Simulation summary

We ran PBE+D3(BJ) on WTaS4 (space group P-3m1) and found that its density of electronic states g(E) within roughly 0.4 eV on either side of the Fermi level is 0.319 states/eV per atom.

When the (100) surface of monoclinic gallium oxide (slab thickness = 11.9 Å) is calculated with HSE06@PBE, the electron affinity χ is 4.37 eV. In the lab, it shows an electron affinity of 4 eV (single crystal, (100) face, photoemission spectroscopy).

We ran PBE+D4 on an ultrathin sheet of rhombohedral antimony telluride (Sb2Te3) (space group R-3m, #166) (thickness of 3 layers) and found that its ionization potential (IP) is 4.58 eV.

We ran DFT-PBEsol on monoclinic GeSi3 (space group C2/m, #12) and found that its a-axis length is 12.88 angstrom, its cell length b is 3.889 angstrom and its unit cell dimension c is 6.733 angstrom.

When the (11-20) surface of trigonal HgZnSSe (space group P3m1, #156) (slab thickness = 4.0 Å) is calculated with DFT-PBEsol, the electron affinity χ is 3.87 eV.

We ran DFT (LDA) on the (0001) surface of hexagonal rubidium arsenide (slab thickness = 5.4 Å) (remark: doubtful: it includes the strain energy of another functional's geometry) and found that its surface energy σ is 0.25 J/m2.

We ran WC on the (111) surface of cubic calcium fluoride (CaF2) (space group Fm-3m, #225) (slab thickness = 6.4 Å) and found that its electron affinity χ is 1.43 eV.

We ran DFT-PBEsol on orthorhombic PtNiGeSi (space group Pmn2_1, #31) and found that its mean atomic volume is 14.1 Å³ per atom.

We ran Stillinger-Weber (force field) on monoclinic CdHg4ZnSe3Te3 (space group Cm, #8) and found that its compression modulus is 50 GPa.

When wurtzite cadmium selenide (space group P6_3mc, #186) is calculated with DFT (LDA), the mean atomic volume is 27.0 Å³ per atom. Experimentally, it has a volume of 28.05 Å³/atom (diffraction).

When trigonal Na5Li (space group P-3m1, #164) is calculated with DFT-PBEsol, the (ρλ)_c is 14.71 10⁻¹⁶ Ω m² and the ΔE_mix vs. Im-3m Li and Im-3m Na is 24.60 meV per atom.

We ran DFT (LDA) on the Fe(W) defect in 2H-tungsten diselenide (space group P6_3/mmc, #194) (biaxial ε_∥ = +4.5% on (0001), 25% Fe) (remark: doubtful: the moment doesn't fit the electron count, so bands are partly filled on this k-mesh) and found that its net magnetic moment of the simulation cell (spin only) is 1.557 Bohr magnetons and its largest atomic spin magnetic moment is 1.846 Bohr magnetons.

We ran PBE+rVV10L on the (110) surface of orthorhombic TiSnS4 (space group Imma, #74) (slab thickness = 5.1 Å) and found that its calculated bandgap is 0.87 eV.

We ran DFT-PBEsol on the (11-20) surface of rhombohedral MgRuN2 (space group R3m, #160) (slab thickness = 6.5 Å) (remark: doubtful: it includes the strain energy of another functional's geometry) and found that its surface energy σ is 0.84 J/m2.

When the (010) surface of monoclinic In2GaAlP4 (space group Cm, #8) (slab thickness = 4.0 Å) is calculated with HSE06@PBE, the electron affinity χ is 3.48 eV.

When the neutral Si(Zn) defect in monoclinic Sc2ZnSiO6 (space group P2_1/c, #14) (supercell of 40 atoms) is calculated with DFT-PBEsol, the mean outward NN displacement Δr around the defect is -0.242 angstrom and the largest host-atom relaxation distance is 0.289 angstrom.

When hexagonal Sc2CuS3Se (space group P-6m2, #187) is calculated with PBE+D3(BJ), the a-axis length is 3.749 angstrom and the unit cell dimension c is 12.00 angstrom.

We ran PBE+D3 on the (100) surface of orthorhombic CaCdF4 (space group Pmmn, #59) (slab thickness = 5.8 Å) and found that its electron affinity χ is 3.16 eV.

When the (001) surface of monoclinic FePtSi2 (space group P2_1, #4) (slab thickness = 9.4 Å) is calculated with DFT-PBE (remark: doubtful), the surface energy σ is 1.47 J/m2.

We ran DFT-PBEsol on the (001) surface of paratellurite (tellurium dioxide) (slab thickness = 5.6 Å) and found that its ionization potential (IP) is 5.97 eV.

We ran DFT-PBE on the (11-20) surface of rhombohedral silicon carbide (SiC) (space group R-3m, #166) (slab thickness = 7.7 Å) and found that its workfunction is 4.83 eV. Experimentally, SiC (phase not stated) has a work function of 3.5 eV (apparent (Richardson) work function, thermionic emission).

We ran DFT-PBEsol on Cu3Au-type Ni3Mn and found that its a-axis length is 3.504 angstrom, its ρ_calc is 8.920 g/cc, its mean nearest-neighbour distance is 2.477 angstrom and its shortest interatomic distance is 2.477 angstrom. Experimentally, it has a = 3.58 Å (cP4).

When the neutral S(Sn) defect in a sheet of tin disulfide (SnS2) (supercell of 36 atoms) is calculated with DFT-PBEsol, the ionization potential (IP) is 6.71 eV.

When a (100) film of SnO2 (about 12 Å thick, with S for the outermost O) is calculated with DFT (r2SCAN), the ionization potential (IP) is 6.35 eV.